* Bi2O2Se [I4/mmm]: a Pourbaix diagram (r²SCAN, with tabulated energies of ions and oxides) max. dissolved or volatilized atom fraction (O and H not counted, pH 1, E = −0.7 to 0.7 V) 100 %, volume of oxygen-bearing solid products relative to the original volume at the maximum Pourbaix decomposition energy (pH 1, −0.7 to 0.7 V) 0.0, maximum Pourbaix decomposition energy at pH 1 from −0.7 to 0.7 V 1.04 eV per atom